PET-OMat-S (machine-learned potential) run on Mn₂FePtNi₈ [Cm, #8] finished: compression modulus = 182 GPa
SevenNet-0+D3(BJ) (machine-learned potential) run on Cd₂InSbO₆ [R3, #146] finished: compression modulus = 149 GPa
r2SCAN run on Pt₂NiSn [P4/mmm, #123] finished: compression modulus = 211 GPa
r2SCAN run on SrCaCr₂O₈ [I4̄m2, #119] finished: compression modulus = 72 GPa
SevenNet-0+D3(BJ) (machine-learned potential) run on TaF₃Br [C2/m, #12] (remark: doubtful: it relaxed to a cell whose proportions differ from the given one's by over 8%) finished: compression modulus = 19 GPa
SevenNet-0 (machine-learned potential) run on gillespite-type SrCrSi₄O₁₀ finished: compression modulus = 80 GPa
PBEsol+U run on vacancy-ordered double perovskite cesium hexabromoplatinate [Fm3̄m, #225] finished: compression modulus = 11 GPa
PET-OMAD-S (machine-learned potential) run on ScHf₂TaC₄ [P2/m, #10] finished: compression modulus = 234 GPa
MACE-MPA-0 (machine-learned potential) run on Ni₈Al [I4/mmm, #139] finished: compression modulus = 191 GPa
SevenNet-l3i5 (machine-learned potential) run on Hg₂Ge₂PAs₃ [C2, #5], ordered C2 structure with 42% unlike-atom pairs finished: compression modulus = 58 GPa
PBEsol run on B₄NP₂As [P3m1, #156] finished: compression modulus = 177 GPa
PBEsol run on Ti₄W₅ [P3̄m1, #164] finished: compression modulus = 205 GPa
SevenNet-0 (machine-learned potential) run on Nb₂AlC [P6₃/mmc, #194], constrained to the Zr₂AlC lattice finished: compression modulus = 71 GPa; vs experiment: unstrained Nb2AlC (P63/mmc): bulk modulus = 208 GPa (powder, synchrotron X-ray diffraction in diamond-anvil cell)
MACE-MPA-0 (machine-learned potential) run on LaCu₂Ga₂ [P4/nmm, #129], constrained to the SrCu₂Ga₂ lattice finished: compression modulus = 64 GPa
SevenNet-l3i5 (machine-learned potential) run on Ba₂FeZnN [P4/mmm, #123] (remark: not the ground state) finished: compression modulus = 49 GPa
MACE-MPA-0 (machine-learned potential) run on LaAg₄Al₂ [I4/mmm, #139] finished: compression modulus = 79 GPa
PET-OMAD-S (machine-learned potential) run on V₃Pb [Cmcm, #63] finished: compression modulus = 124 GPa
PET-OMAD-S (machine-learned potential) run on Pt₂Cu₃Ga₂ [R3m, #160] finished: compression modulus = 153 GPa
MACE-MPA-0 (machine-learned potential) run on Rh₂Cd₃ [P3̄m1, #164] finished: compression modulus = 87 GPa
HSE06 run on CaCo₂Sn₂ [I4/mmm, #139] finished: compression modulus = 86 GPa
PET-OMAD-S (machine-learned potential) run on SrCd₂InGe [I4mm, #107] finished: compression modulus = 48 GPa
HSE06 run on Li6MoO6 [R-3] finished: compression modulus = 70 GPa
PET-OMat-S (machine-learned potential) run on Cr₂ZnGa [I4/mmm, #139] finished: compression modulus = 82 GPa
r2SCAN run on Nb₄Mo [R3̄m, #166] finished: compression modulus = 192 GPa
PBEsol run on Na₂LaSbSe₄ [P2/m, #10] finished: compression modulus = 38 GPa
rev-vdW-DF2 run on Pb₂SBr₂ [R3̄m, #166] finished: compression modulus = 23 GPa
PET-OMAD-S (machine-learned potential) run on Zn₂PSb₃ [Cmc2₁, #36] finished: compression modulus = 52 GPa
r2SCAN run on FeGa₅ [I4/mcm, #140] finished: compression modulus = 83 GPa
PET-OMat-S (machine-learned potential) run on LaNiRhSn2 [P4/nmm] finished: compression modulus = 98 GPa
MACE-MPA-0 (machine-learned potential) run on Sr2PdLiAs2 [Pmmn] finished: compression modulus = 49 GPa
r2SCAN run on Ca3CdO [Pm-3m] finished: compression modulus = 50 GPa
PBEsol run on LaGeBi₂ [P4/mmm, #123] finished: compression modulus = 63 GPa